First-principles data

- ZnCo₂O₄ (zinc cobaltite) (Imma), no spin: r²SCAN+U heat of formation -1.25 eV atom⁻¹
- CoBr₂ (cobaltous bromide) (Pnma): HSE06 hybrid DFT theoretical band gap 3.44 eV; vs experiment: CoBr2 (P-3m1): band gap = 3.0 eV (film, 1 layer, scanning tunnelling spectroscopy)
- Na4BaTe3 (R-3m): r²SCAN+rVV10 crystal density 3.70 g/cm^3, energy relative to competing phases 4 meV/atom, atomization energy per atom 3.14 eV atom⁻¹
- SrMn₂Co₂Al₂Ge₂ (P4mm): r2SCAN meta-GGA (remark: the magnetic order is undecided) net spin moment 0.00 μ_B/atom
- Cu3RuO5 (P-1): r2SCAN meta-GGA site magnetic moment (max.) 1.10 μB, magnetisation μ0M 0.00 T, abs((N_↑ − N_↓)/(N_↑ + N_↓)) at EF 0.00 %
- Zr2CrSi2 (P4/mbm): r2SCAN meta-GGA crystal density 5.63 g/cm^3, energy relative to competing phases 95 meV/atom, atomization energy per atom 5.53 eV atom⁻¹, electronic density of states at the Fermi level N(EF) 0.71 per eV per atom
- AuTaSe (P2₁/m), no spin: r²SCAN+rVV10 theoretical band gap 0.00 eV
- orthorhombic lanthanum titanium trioxide (Pnma), u: 7.0, double counting: following, bands: pbesol, kelvin: 600: PBEsol+DMFT at 600 K with U = 7 eV, paramagnetic charge gap of the paramagnetic DMFT solution 0.4 eV, maximum persistent local magnetic moment along one axis in the paramagnetic state (DMFT) 0.91 μB, largest DMFT instantaneous local moment m_inst along the spin quantisation axis 1.30 μB; vs experiment: LaTiO3 (orthorhombic perovskite, Pnma): band gap = 0.2 eV (Mott gap)
- Na₆Cd₂O₂(O₂)₃ (R3m): HSE06 hybrid DFT theoretical Eg (direct) 1.34 eV, theoretical Eg^SOC 1.32 eV
- PbMnGeO₄ (Pnma): r²SCAN+U+rVV10 site magnetic moment (max.) 4.15 μB, magnetisation μ0M 0.00 T, magnetic energy difference ΔE = E_other − EFM (lowest-energy other order) -7.3 meV per magnetic atom
- Ag₄WO₅ (I4̄): HSE06 hybrid DFT theoretical Eg (direct) 2.39 eV, theoretical Eg^SOC 2.29 eV, crystal density 6.15 g/cm^3, energy relative to competing phases 17 meV/atom
- MnHf₂TaN₅ (Cmc2₁): r2SCAN meta-GGA heat of formation -1.40 eV atom⁻¹
- Tl3GaSb4 (Pm): r²SCAN+rVV10 G 14 GPa, Young's modulus (Y) 35 GPa
- Ba2CuTaTe5 (Pm): r2SCAN meta-GGA atomic volume 38.3 Å3/atom
- SrSc₃As₃ (Pnma): r2SCAN meta-GGA net spin moment 0.00 μ_B/atom
- MgGa₂SiP₄ (I4̄2m): r2SCAN meta-GGA atomic volume 20.6 Å3/atom
- HfS₂ (hafnium(IV) sulfide) (P6₃/mmc): HSE06 hybrid DFT theoretical Eg (direct) 1.78 eV
- beta-zirconium monosilicide: r2SCAN meta-GGA heat of formation -0.98 eV atom⁻¹; vs experiment: ZrSi (phase not stated): formation enthalpy = -35.5 kcal/mol (298 K)
- Sr5CoP4 (Cmc21): r2SCAN meta-GGA heat of formation -1.08 eV atom⁻¹
- Ga₂Sn₂O₆(N₂O₂) (Pnnm): r²SCAN+rVV10 heat of formation -1.38 eV atom⁻¹
- Be₂GeON₂ (P6₃mc): r2SCAN meta-GGA net spin moment 0.00 μ_B/atom
- Y2Cu2MgS5 (P21/c): r²SCAN+rVV10 net spin moment 0.00 μ_B/atom
- Co₃RhBi₄ (P3̄m1): r²SCAN+rVV10 net spin moment 0.58 μ_B/atom
- EuTiCr3As5 (Pnma): r2SCAN meta-GGA theoretical band gap 0.00 eV
- Cr2Mn4GeSiC2 (Amm2): r2SCAN meta-GGA heat of formation -0.11 eV atom⁻¹
- CaMn₂Si₂ (I4/mmm): r2SCAN meta-GGA bulk elastic modulus 71 GPa
- Mn5AgGe4 (P21/m): r2SCAN meta-GGA net spin moment 1.77 μ_B/atom
- CuRu₂O₆ (Pbcn): r²SCAN+U heat of formation -1.06 eV atom⁻¹
- SrMo₂O₆ (Pmma): r2SCAN meta-GGA crystal density 4.54 g/cm^3, energy relative to competing phases 229 meV/atom, atomization energy per atom 5.67 eV atom⁻¹
- PrEuTiO₄ (P1̄): r²SCAN+U crystal density 6.81 g/cm^3, energy relative to competing phases 63 meV/atom
- NaFe₅O₈ (P4₃32): r²SCAN+U atomic volume 10.8 Å3/atom
- Sr₂LaSbO₆ (P2₁/c): HSE06 hybrid DFT theoretical Eg (direct) 5.72 eV, theoretical Eg^SOC 5.51 eV